1. rock-salt mercury telluride: optB88-vdW D(E) averaged from about 0.2 eV below to about 0.2 eV above EF 0.616 states/eV per atom, ⟨vF⟩ 6.867 10⁵ m/s, G_Hill 15.76 GPa, E_VRH 42.90 GPa, relative energy vs. the wurtzite polymorph 20.99 meV atom⁻¹, Poisson's ratio (Voigt–Reuss–Hill average) 0.361 [experiment: HgTe (F-43m): shear modulus 14.7 GPa, Young's modulus 39.4 GPa (290 K, Hill average from single-crystal stiffnesses), Poisson's ratio 0.35 (290 K, Hill average from single-crystal stiffnesses)]
2. BiBr (bismuth monobromide) (C2/m): LDA cell volume per atom 32.7 Å3/atom